First-principles data

Crystal & Space group & Method & Empirical-model Hv [GPa] & Longitudinal sound speed in the polycrystalline material [km s⁻¹] & Transverse wave speed c$_{T}$ in a polycrystalline solid [km s⁻¹] & Elastic Debye temperature θ$_{D}$ [K] & observed \\
\hline
diamond-cubic germanium & Fd$\bar{3}$m, #227 & GGA-PBEsol & 7.259 & 4.991 & 3.016 & 349.9 & microindentation hardness = 7.8 GPa, longitudinal speed of sound = 5.41 km/s, transverse speed of sound = 3.2 km/s (cubic), Debye temperature = 370 K (diamond) \\
diamond (carbon) & - & PET-OMAD-S (machine-learned potential) & 71.13 & 17.21 & 11.51 & 2108 & Knoop hardness = 8000 kgf/mm² (diamond, natural), longitudinal speed of sound = 18500 m/s (diamond), transverse speed of sound = 12.35 km/s (295 K, Voigt-Reuss-Hill average of measured elastic constants), Debye temperature = 2230 K (diamond, low-temperature value) \\
AlB2N3 & Cmc21 & GGA-PBEsol & 32.89 & 13.09 & 7.897 & 1347 & - \\
zinc-blende indium antimonide & - & GGA-PBEsol & 3.122 & 3.520 & 1.910 & 194.6 & microindentation hardness = 225 kgf/mm² (zinc blende, 20 g load, PMT-3 microhardness tester), longitudinal speed of sound = 3.59 km/s (293 K), transverse speed of sound = 1.91 km/s (293 K), Debye temperature = 200 K (zincblende, from elastic constants) \\
zinc-blende GaSb & F-43m & GGA-PBEsol & 4.649 & 4.084 & 2.351 & 254.3 & microindentation hardness = 469 kgf/mm² (zinc blende, 20 g load, PMT-3 microhardness tester), longitudinal speed of sound = 4.3 km/s, transverse speed of sound = 2.52 km/s, Debye temperature = 266 K (referred to 0 K) \\